DFT results

| crystal | space group | system | method | remark | result | expt. |
|---|---|---|---|---|---|---|
| rhodium monophosphide | P6₃/mmc | - | HISS | - | density of electronic states g(E) within roughly 0.2 eV on either side of the Fermi level 0.410 states/eV per atom; average band velocity magnitude at E_F 7.695 10⁵ m/s | - |
| Ga3AlP3Sb | Amm2 | - | MACE-MPA-0 (machine-learned potential) | without LO-TO splitting | highest optical phonon frequency at Γ 385 1/cm | - |
| β-InSe | P63/mmc | +0.5% uniaxial strain along [11-20] | LDA | - | total energy per atom referenced to zero strain 0.134 meV atom⁻¹; uniaxial stress (tension positive) 0.302 GPa | - |
| Zn₃SnTeSe₃ | Pm | - | r2SCAN | - | lowest Γ-point phonon frequency excluding acoustic modes (imaginary reported as negative) 45.07 1/cm | - |
| Sn₂CdPbSe₄ | P2/m | - | r2SCAN | - | calculated density 6.766 g/cc; average nearest-neighbor distance ⟨d_NN⟩ 2.959 Å; lattice parameter along the a axis 7.304 Å; b lattice parameter 4.235 Å; lattice parameter c 7.347 Å; lattice parameter β (conventional cell) 109.5 ° | - |
| NiCuBa₂Ge₆ | Amm2 | at 4 GPa | MACE-MPA-0 (machine-learned potential) | - | lowest Γ-point phonon frequency excluding acoustic modes (imaginary reported as negative) 69.19 1/cm | - |
| PbCd₂S₂Te | Imm2 | - | PBEsol | doubtful: it relaxed to a cell whose proportions differ from the given one's by over 8% | total (electronic + ionic) dielectric constant 17.1 | - |
| potassium peroxide | P6̄2m | - | BEEF-vdW | - | V/N 19.5 Å³/atom | KO (Cmce): volume = 19.10 Å³/atom (diffraction) |
| MnCo2AgN | P4/mmm | - | PET-OMat-S (machine-learned potential) | - | compression modulus 154 GPa | - |
| CoCu2In2 | P3m1 | - | PBEsol | without LO-TO splitting | highest optical phonon frequency at Γ 224 1/cm | - |
| YNbO4 | P2/c | - | r2SCAN | - | directional harmonic mean hole mass ⟨1/m_h*⟩⁻¹ 1.777 m0 | - |
| BeCsAs | P6₃/mmc | - | r2SCAN+rVV10 | - | formation energy -0.49 eV atom⁻¹ | - |